DFT results

We ran DFT (PBEsol) on Zr2BC (Amm2, #38) and found that its cell volume per atom is 12.4 Å³/atom. When RbAgTe (P4/nmm) is calculated with PET-OMAD-S (machine-learned potential) (remark: without LO-TO splitting), the highest Γ-point phonon frequency is 115 1/cm. When AgAu2TeSe3Br (Cm) is calculated with hybrid DFT (HSE06) (remark: doubtful: it relaxed to a cell whose proportions differ from the given one's by over 8%), the formation energy per atom is -0.09 eV atom⁻¹. We ran DFT (PBEsol) on Ta4CuPtAl4 (Amm2, #38) and found that its bulk elastic modulus is 176 GPa. In the lab, CaWO4 (I41/a) at ambient pressure shows a volume of 13.03 Å³/atom (diffraction). We ran DFT (PBEsol) on CaWO4 (I41/a) (at 3 GPa) and found that its cell volume per atom is 12.4 Å³/atom. When TaCo3 (Fmmm, #69) is calculated with hybrid DFT (HSE06), the density of states N(E) averaged over approximately EF ± 0.4 eV is 0.366 states/eV per atom, the degree of spin polarisation around EF is -18.12 % and the largest atomic spin magnetic moment is 1.771 μ_B. We ran hybrid DFT (HSE06) on K4Be4AsP3 (Imm2) and found that its cell volume per atom is 21.2 Å³/atom. We ran MACE-MPA-0 (machine-learned potential) on Li2HgGeS2Te2 (C2, #5) and found that its cell volume per atom is 26.6 Å³/atom. We ran r2SCAN-L on Hf2Nb3V3S12 (P1, #1) (remark: doubtful: it includes the strain energy of another functional's geometry) and found that its formation energy per atom is -1.19 eV atom⁻¹. When HgZn4Se2Te3 (R3m, #160) is calculated with Hartree-Fock, the cell volume per atom is 30.4 Å³/atom. When KLiSn2Br6 (R3, #146) is calculated with DFT (r2SCAN), the CBM effective mass is 0.74 m0. We ran r2SCAN+rVV10 on MoZn2Al (P4/mmm, #123) and found that its cell volume per atom is 14.1 Å³/atom. When HgBeZn2S2Se2 (P2, #3) is calculated with DD-RSH-CAM, the calculated min. direct gap is 2.488 eV. When rock salt GaN ((110) biaxial strain, ε = +3%) is calculated with TM, the total energy per atom referenced to zero strain is 23.38 meV per atom and the mean biaxial stress (tension positive) is 13.57 GPa. When Sr5SSe4 (I4/mmm, #139) (under 3 GPa) is calculated with DFT (r2SCAN), the ε(0) is 9.7. We ran DFT (r2SCAN) on Sr5Se4Te (I4/m, #87) and found that its directionally averaged hole effective mass (harmonic mean) is 0.458 m0. We ran DFT (r2SCAN) on Mg4SeTe3 (I-42m) (+0.8% biaxial strain in the (001) plane) and found that its cell volume per atom is 31.9 Å³/atom. When Na3Li2I5 (Imm2, #44) is calculated with DFT (r2SCAN), the cell volume per atom is 34.1 Å³/atom. When BaAuO2 (P63/mmc, #194) (+2.25% [0001]/[11-20] shear strain) is calculated with hybrid DFT (HSE06), the calculated bandgap energy is 0.00 eV. When K2CaMgP2 (P-4m2, #115) is calculated with DFT (r2SCAN) (remark: without LO-TO splitting), the highest Γ-point phonon frequency is 311 1/cm. As measured, unstrained BeZn2Se3 (alloy, F-43m) has a highest zone-centre phonon of 466 cm⁻¹ (Raman backscattering). We ran DFT (r2SCAN) on BeZn2Se3 (Imm2, #44) (fixed BeZn2S3 cell) (remark: without LO-TO splitting) and found that its highest Γ-point phonon frequency is 597 1/cm. We ran hybrid DFT (HSE06) on ZnAl3 (P-6m2, #187) and found that its c13 is 60.87 GPa, its c33 is 99.53 GPa, its c44 is 9.68 GPa, its Poisson's ratio (Voigt–Reuss–Hill average) is 0.391, its vL (polycrystal) is 5.117 km/s and its transverse wave speed cT in a polycrystalline solid is 2.161 km/s. When LaAgOSe (P4/nmm) (+2% uniaxial strain along [001], other dimensions held) is calculated with r2SCAN+D3(BJ)-ATM, the lowest zone-center optical phonon frequency (negative if imaginary) is 39.09 1/cm, the orientationally averaged electronic relative permittivity εr,∞ is 6.697 and the orientationally averaged refractive index in the long-wavelength limit is 2.588. We ran SevenNet-l3i5 (machine-learned potential) on Ag2In2SeS3 (C2) (+1.5% biaxial strain in the (001) plane) (remark: without LO-TO splitting) and found that its highest Γ-point phonon frequency is 282 1/cm. We ran CHGNet 0.3.0 (machine-learned potential) on CuSnBi (F-43m, #216) (under 3 GPa) (remark: without LO-TO splitting) and found that its highest Γ-point phonon frequency is 112 1/cm. We ran r2SCAN+rVV10 on GeSe (Pmmn, #59) and found that its maximum phonon frequency at Γ (simulation cell) is 130.7 1/cm. When MnP-type IrSi is calculated with DFT (LDA), the density of states N(E) averaged over approximately EF ± 0.2 eV is 0.448 states/eV per atom. We ran DFT (PBEsol) on BaNiO3 (P63mc, #186) (uniaxial strain ∥ [11-20]: +3%, transverse dimensions constant) and found that its ⟨dNN⟩ is 2.053 angstrom, its minimum distance from Ba to its nearest neighbors is 2.789 angstrom and its d_max from Ba to its first coordination shell is 3.605 angstrom. We ran HSEsol on RhPt3Zn4 (P4/mmm, #123) and found that its lowest zone-center optical phonon frequency (negative if imaginary) is 78.45 1/cm. When PtS (P42/mmc) (-2.4% biaxial strain in the (110) plane, other dimensions held) is calculated with DFT (r2SCAN), the lowest zone-center optical phonon frequency (negative if imaginary) is 111.7 1/cm. When BaPdO3 (Pm-3m, #221) is calculated with DFT (LDA) (remark: doubtful: it includes the strain energy of another functional's geometry), the formation energy per atom is -1.64 eV atom⁻¹. When PtO2 (P63mc) is calculated with r2SCAN+D3(BJ), the lowest zone-center optical phonon frequency (negative if imaginary) is 34.47 1/cm, the lattice thermal conductivity at 300 K, averaged over x, y and z is 291.6 W/mK, the κph(300 K) perpendicular to the c axis is 435.4 W/mK and the isotopically pure lattice thermal conductivity κ_pure at 300 K, averaged over x, y and z is 314.3 W/mK.